Computed values

- ThS (space group Fm-3m): the RPA on the volume (on r2SCAN's orbitals) volume by the RPA 22.88 Å³ per atom; vs experiment: volume 22.93 Å³/atom (diffraction)
- MnFe2Co3 (space group P4/mmm): DFT-PBEsol volume 11.1 Å³/atom
- stillwellite-type CaBPO5: DFT-HSE06 theoretical least direct gap 7.38 eV
- Mg4Te3Se (space group Pm-3m): diffusion Monte Carlo on cohesion (with LDA's fixed nodes, against r2SCAN) correction by diffusion Monte Carlo to the cohesive energy 0.02 eV per atom
- KNbWO6 (space group Ima2): r2SCAN+rVV10 density 4.86 g/cm³, energy above competing phases 6 meV/atom, cohesive energy 6.30 eV/atom
- CsK2Au3Sb2 (space group R-3m): evGW0 theoretical band gap 1.67 eV
- Sr2OTe (space group P4/nmm): DFT-r2SCAN net magnetic moment 0.00 μB/atom
- Zr2MnFe3 (space group P6_3/mmc): DFT-r2SCAN shear modulus 79 GPa, Young's modulus 196 GPa
- BiCu3S4(1 1 0) surface (space group Pmn2_1): DFT-r2SCAN surface energy 0.33 J/m2
- Rb2Mg3H8 (space group C2/m): DFT-HSE06 theoretical least direct gap 4.37 eV
- Cu3Au-type Mn3Sb: DFT-r2SCAN volume 16.3 Å³/atom
- CuAl8 (space group I4/mmm): DFT-r2SCAN formation energy -0.04 eV/atom
- rock-salt BaS: DFT-HSE06 theoretical band gap 3.14 eV; vs experiment: band gap 3.81 eV (an indirect gap, at an unstated temperature)
- Ti3TaN (space group Pm-3m): DFT-r2SCAN formation energy -0.80 eV/atom
- Y3PbC (space group Pm-3m): the RPA on the bulk modulus (on r2SCAN's orbitals) bulk modulus by the RPA 94.9 GPa
- YNiSn (space group Pnma): DFT-r2SCAN formation energy -0.71 eV/atom
- MgZrN2 (space group I4_1/amd): the RPA on formation and cohesion (on r2SCAN's orbitals) (remark: from hcp Zr) formation energy by the RPA -1.53 eV per atom
- pyrochlore Y2Hf2O7: r2SCAN, of the electrons alone, at long wavelengths refractive index 2.049, birefringence 0.000
- InGaAl2O6 (space group C2/c): DFT-r2SCAN bulk modulus 125 GPa
- K2NaCl3 (space group P-3m1): diffusion Monte Carlo on cohesion (with LDA's fixed nodes, against r2SCAN) correction by diffusion Monte Carlo to the cohesive energy 0.07 eV per atom
- Sc3GaC (space group Pm-3m): DFT-r2SCAN formation energy -0.79 eV/atom
- Mg4VO5 (space group R-3m), start: HSE06: spin-polarised G₀W₀@HSE06 (with PBEsol+U's spin-orbit coupling added) band gap by G0W0 from HSE06 with spin-orbit coupling 4.03 eV, splitting of the conduction edge between the spins by G0W0 from HSE06 with spin-orbit coupling 0.00 eV, margin from the conduction edge up to the lowest empty d level by G0W0 from HSE06 with spin-orbit coupling 1.15 eV
- C4H2ON3ClF6 (space group P2_1/c): r2SCAN+D4 volume 13.6 Å³/atom
- YPd4Au3(2 2 1) surface (space group Pmma): DFT-r2SCAN surface energy 1.26 J/m2
- La2WO6 (space group I-42m): DFT-HSE06 theoretical band gap 5.60 eV
- IrSbTe (space group P2_13): DFT-r2SCAN formation energy -0.48 eV/atom
- GeMoO2 (space group P2/c): r2SCAN+U density 6.15 g/cm³, energy above competing phases 210 meV/atom, states at Fermi level 0.14 per eV per atom
- cubic BAs(3 3 1) surface (space group F-43m): DFT-PBEsol (remark: may be polar) surface energy 1.94 J/m2
- Li2RhGa (space group F-43m): a learned potential, Reuss's bound at 300 K, on a structure that the potential relaxed and DFT didn't Reuss bulk modulus at 300 K by a learned potential 81.9 GPa
- Ti2SnO6 (space group Pbcn): r2SCAN+U+rVV10 theoretical least direct gap 3.35 eV
- V3Se4 (space group C2/m), no spin: DFT-r2SCAN formation energy -0.81 eV/atom
- Mn2Fe3(1 1 2) surface (space group C2/c): DFT-r2SCAN work function 4.17 eV